Simulation summary

Task: estimate the r²SCANh result for Ba3CaMg5Bi6 (P31m).
Answer: calculated E_g^dir 1.48 eV, crystallographic density D_x 5.73 g cm⁻³ and ΔE vs. competing phases 21 meV/atom

Task: estimate the DFT-HSE06 result for Cu4SnP10 (R3m).
Answer: calculated E_g^dir 1.59 eV, crystallographic density D_x 4.11 g cm⁻³ and ΔE vs. competing phases -20 meV/atom

Task: estimate the HSEsol result for CdZnP4 (Pc).
Answer: calculated E_g^dir 2.41 eV, calculated band gap with SOC 2.07 eV, crystallographic density D_x 3.97 g cm⁻³ and ΔE vs. competing phases 15 meV/atom

Q: What does DFT-HSE06 give for V2Mo2O11 (P1)?
A: The calculated E_g^dir is 2.88 eV.

Measurements on AgBiSe2 (P-3m1) find a density of 7.95 g/cm³ (300 K, X-ray density).
Task: estimate the DFT-HSE06 result for rhombohedral AgBiSe2 (R-3m).
Answer: calculated E_g^dir 1.45 eV, crystallographic density D_x 7.92 g cm⁻³ and ΔE vs. competing phases 4 meV/atom

Task: estimate the DFT-HSE06 result for Be5Si2N6 (Pmma).
Answer: calculated E_g^dir 4.34 eV, crystallographic density D_x 3.12 g cm⁻³ and ΔE vs. competing phases 32 meV/atom

Task: estimate the DFT-HSE06 result for Hg3Zn5Se8 (Pm).
Answer: calculated E_g^dir 1.21 eV and calculated band gap with SOC 1.12 eV

Task: estimate the DFT-HSE06 result for Ti3Fe4SiTe2 (P3m1).
Answer: calculated E_g^dir 1.71 eV

Q: What does DFT-HSE06 give for Tl2CuCdScTe4 (R3m)?
A: The calculated E_g^dir is 1.45 eV.

In experiments on As2Te3 (C2/m), the band gap is 0.43 eV.
Task: estimate the DFT-HSE06 result for As2Te3 (P-3m1).
Answer: calculated E_g^dir 0.62 eV

Q: What does DFT-HSE06 give for Cu2ZnSiTeSe3 (Cm)?
A: The calculated E_g^dir is 1.34 eV.

Q: What does r²SCAN+rVV10 give for Na3AgTe2 (Ibam)?
A: The calculated E_g^dir is 1.83 eV.

Task: estimate the DFT-HSE06 result for PdPo7O16 (C2).
Answer: calculated E_g^dir 2.35 eV

As measured, GaAlO3 (alloy, R-3c) has a band gap of 6.45 eV (film, XPS energy-loss onset).
Q: What does DFT-r2SCAN give for GaAlO3 (I-4m2)?
A: The calculated E_g^dir is 4.13 eV.

Q: What does DFT-HSE06 give for InGaTeO6 (P4_2nm)?
A: The calculated E_g^dir is 2.76 eV, the crystallographic density D_x is 6.67 g cm⁻³ and the ΔE vs. competing phases is 38 meV/atom.

Q: What does DFT-HSE06 give for Sr3NiO4 (Cmcm)?
A: The calculated E_g^dir is 4.15 eV and the calculated band gap with SOC is 3.85 eV.